Calculations on MoNbCN (R3m) with WC yield a calculated Eg of 0.00 eV. With TPSS, we obtain for SnCs2GeCl6 (P4/mmm) (external pressure of 8 GPa) a calculated Eg of 0.00 eV. With DFT (PBE), we obtain for CuCo2Pd (P4mm) a calculated Eg of 0.00 eV. With hybrid DFT (HSE06), we obtain for an ultrathin sheet of GeBiSbTe4 a calculated Eg of 0.61 eV. With PBE0@PBE, we obtain for MgCaSrBaSi2O8 (P3m1) (+3% strain along the [0001] axis, no transverse cell relaxation) a calculated Eg of 6.94 eV. Calculations on a sheet of Au2SO4 with DFT (PBE) yield a calculated Eg of 1.73 eV. With DFT (r2SCAN), we obtain for Ge5SiN8 (I-4) (-4.5% biaxial strain in the (100) plane) a calculated Eg of 2.92 eV. With GFN1-xTB (tight binding), we obtain for Mo4Se5S3 (Cm) (under uniaxial strain of +1% in the [010] direction) a calculated Eg of 1.00 eV. Calculations on an ultrathin sheet of Sb4Se3S3 with DFT (PBEsol) yield a calculated Eg of 1.17 eV. With HSE03, we obtain for rutile-type CoF2 ((001) biaxial strain, ε = +1.6%) a calculated Eg of 4.53 eV. With DFT (LDA), we obtain for In2CuGeO6 (P-6m2) a calculated Eg of 0.00 eV. With DFT (PBE), we obtain for In3PAsSb (P3m1) ([1-100], [0001] shear strain component = +4.5%) a calculated Eg of 0.00 eV. With TPSS, we obtain for TaK2Cl6 (Fm-3m) (external pressure of 2 GPa) a calculated Eg of 0.00 eV. With HSE06@PBE, we obtain for TaInBa2O6 (P4/mmm) a calculated Eg of 2.29 eV. Calculations on monoclinic AlNbO4 (C2/m) (+2.4% uniaxial strain along [100], other dimensions held) with DFT (PBEsol) yield a calculated Eg of 3.57 eV. With PBE0, we obtain for Al2InBN4 (Pm) a calculated Eg of 3.90 eV. In experiments on Fe2LaP2 (I4/mmm) at ambient pressure, the band gap is 0 eV (a metal, no gap). With DFT (PBEsol), we obtain for Fe2LaP2 (I4/mmm) (external pressure of 2.5 GPa) a calculated Eg of 0.00 eV. With DFT (PBE), we obtain for Cu4Hf3Ge2 (P-62m) (+3.6% strain along the [11-20] axis, no transverse cell relaxation) a calculated Eg of 0.00 eV. Calculations on Al2GaInO6 (Cm) ((010) biaxial strain, ε = -1.5%) with HSE06@PBE yield a calculated Eg of 4.52 eV. With DFT (PBE), we obtain for NbRhSr4O8 (C2/m) a calculated Eg of 0.16 eV. Calculations on Mn3SSe2 (C2/m) ((010) biaxial strain, ε = +4.5%) with LAK yield a calculated Eg of 1.35 eV. Measurements on TiZrBa2O6 (alloy, Pm-3m) find a band gap of 3.3 eV (diffuse reflectance). With WC, we obtain for TiZrBa2O6 (P4/mmm) a calculated Eg of 1.77 eV. Calculations on cubic SrF2 (Fm-3m) with revPBE yield a calculated Eg of 6.84 eV. With DFT (PBEsol), we obtain for NiPdCs4Sb4 (C2/m) (keeping the Cs4PdNiAs4 lattice) (remark: doubtful: the gap is so narrow that the bands may be crossed or inverted) a calculated Eg of 0.04 eV.